Co2Ni2SiGe [Pm]
functional: PBE
E_form: -0.34 eV atom⁻¹

Ru2CuAl6 [C2/m], (100) surface, 12.5 Å film
functional: PET-MAD-S 1.6 (machine-learned potential)
surface energy σ: 1.57 J/m^2

HfZrTi2O8 [I-4]
functional: PBE
crystallographic density Dx: 6.258 g/cm³
mean NN distance: 1.908 Å
unit-cell edge length a: 4.987 Å
unit-cell parameter c: 10.53 Å
average bond length from Ti to its 4 closest atoms: 1.859 Å

PdNiGeSi [Pmn21, no. 31], (010) surface plane, 16.6 Å thick
functional: PBE+rVV10L
work function: 4.79 eV

Mo2ReS5Se [Cm, no. 8]
functional: PET-OMat-S (machine-learned potential)
remark: doubtful: it includes the strain energy of another functional's geometry
E_form: -0.66 eV atom⁻¹

tetragonal ZrO2
functional: PET-MAD-S 1.6 (machine-learned potential)
cell volume per atom: 11.3 Å³/atom
measured: volume = 11.13 Å³/atom (diffraction)

Ta2O5 [Pmmn, no. 59]
functional: PBE
remark: doubtful: it includes the strain energy of another functional's geometry
E_form: -2.85 eV atom⁻¹
measured: Ta2O5 (phase not stated): formation enthalpy = -2090 kJ/mol (298 K)

zircon-type YAsO4 [I41/amd], (110) surface, 10.0 Å film
functional: PBEsol
E_vac − E_CBM: 4.16 eV

Bi2InSbTe6 [Cm, no. 8], sheet, thickness of 2 layers
functional: HSE06
theoretical minimum direct band gap: 0.861 eV

TiSnS2Se2 [P2/m, no. 10]
functional: LDA
mean density of states in a window of roughly ±0.2 eV centred on EF: 0.267 states/eV per atom

rocksalt BaO, (110) surface plane, 7.9 Å thick
functional: WC
remark: doubtful: it includes the strain energy of another functional's geometry
surface energy σ: 0.64 J/m^2

hexagonal CsCdBr3, (10-10) surface plane, 13.7 Å thick
functional: PBE
E_vac − E_CBM: 2.80 eV

PtCo2NiAl4 [P4/mmm, no. 123]
functional: LDA (VWN)
mean density of states in a window of roughly ±0.4 eV centred on EF: 0.485 states/eV per atom

Ba2LaTaO6 [R-3], neutral Ba vacancy, 40-atom cell
functional: PBE
net spin magnetisation per cell: 2.001 μ_B
maximum site-projected spin moment: 0.168 μ_B

ReCoSi2 [P21], (001) surface, 4.7 Å film
functional: MACE-MPA-0 (machine-learned potential)
surface energy σ: 2.44 J/m^2

GeSi4 [Cm, no. 8], phosphorus at the silicon position (site 1 of 8), 1 of 24 replaced
functional: PBE
unit-cell edge length a: 6.766 Å
lattice parameter b: 3.901 Å
unit-cell parameter c: 15.98 Å
⟨dNN⟩ (dopant site, 4-fold coordination): 2.386 Å
relative variation of the volume per atom: -0.548 %